DFT results

| Compound | Space group | System | Theory | Volume [Å³ per atom] | lab value |
|---|---|---|---|---|---|
| Ga2SeS | Cm, monoclinic | - | HSE06+D3 | 24.7 | - |
| Ba2RuNbO6 | I4/mmm | - | PET-OMat-S (machine-learned potential) | 13.7 | - |
| BaFeSb2O6 | R3, rhombohedral | - | MACE-MPA-0 (machine-learned potential) | 17.9 | - |
| C7H5F2NO | P2_1, monoclinic | 6 GPa | r2SCAN+D3(BJ)-ATM | 7.9 | C7H5F2NO (P21) at ambient pressure: volume 10.34 Å³/atom (123 K, diffraction) |